DFT results

1. WAlGaO$_{6}$ in P312: r2SCAN+rVV10 volume 9.6 Å³/atom
2. MgErNaCl$_{6}$ in Cc: r2SCAN+rVV10 volume 24.6 Å³/atom
3. Mo$_{2}$Tm$_{2}$C$_{3}$ in C2/m: r²SCAN volume 14.3 Å³/atom
4. CeB$_{2}$ in P6/mmm: GGA-PBE volume 12.3 Å³/atom
5. BiAuSr in P4/nmm: r2SCAN+rVV10 volume 29.6 Å³/atom [observed: BiAuSr (P63/mmc): volume 28.80 Å³/atom (diffraction)]
6. FeOCl (ferric oxychloride) in P$\bar{3}$m1: r2SCAN+rVV10 volume 16.0 Å³/atom [observed: FeOCl (Pmmn): volume 16.47 Å³/atom (diffraction)]
7. PtLa$_{2}$CaGe$_{2}$ in P2$_{1}$/m: r²SCAN volume 26.4 Å³/atom
8. Ba(N3)2 in P21/m: r²SCAN volume 16.2 Å³/atom
9. NaLiMgSe2 in P3m1: HSE volume 22.4 Å³/atom
10. ZnScPS in P3m1: r²SCAN volume 19.3 Å³/atom
11. V$_{6}$TlS$_{8}$ in P$\bar{3}$, without spin polarization: r²SCAN volume 15.9 Å³/atom
12. Ho2PtZn in Fm-3m: r²SCAN volume 21.1 Å³/atom
13. calcite-type aluminium orthoborate: r2SCAN+rVV10 volume 7.9 Å³/atom [observed: volume 7.91 Å³/atom (diffraction)]
14. O3-sodium cobalt oxide in R$\bar{3}$m: r²SCAN volume 9.3 Å³/atom
15. TaMoN in P4/nmm: r²SCAN volume 12.3 Å³/atom [observed: volume 12.34 Å³/atom (diffraction)]
16. Pd$_{3}$Rb$_{2}$S$_{4}$ in Fmmm: r²SCAN volume 25.0 Å³/atom
17. WO$_{3}$ (tungstic oxide) in P31m: r²SCAN volume 15.1 Å³/atom [observed: WO3 (P21/c): volume 13.22 Å³/atom (diffraction)]
18. ZnW2O2S5 in C2: r2SCAN+D4 volume 24.3 Å³/atom
19. Zn$_{2}$CuTeI$_{3}$ in Pmm2: HSE06+D3 volume 30.4 Å³/atom
20. LuAuSn in P-6m2, no spin: r2SCAN+rVV10 volume 22.2 Å³/atom [observed: LuAuSn (F-43m): volume 23.58 Å³/atom (diffraction)]
21. Li2MoN2 in P63/mmc: r²SCAN volume 8.7 Å³/atom
22. half-Heusler NiTbSb in F$\bar{4}$3m: r²SCAN volume 21.2 Å³/atom [observed: volume 21.11 Å³/atom (diffraction)]
23. OsYSi in P4/nmm: r²SCAN volume 19.4 Å³/atom
24. In$_{7}$Rh$_{2}$Nd in I4/mmm: r²SCAN volume 22.9 Å³/atom